{"formula": "laffittite (AgHgAsS3)", "case": "+0.8% biaxial strain parallel to (010)", "xc": "SevenNet-0 (machine-learned potential)", "volume [Å^3/atom]": 24.2, "measured": "unstrained AgHgAsS3 (Cc): volume 21.86 Å³/atom (diffraction)"}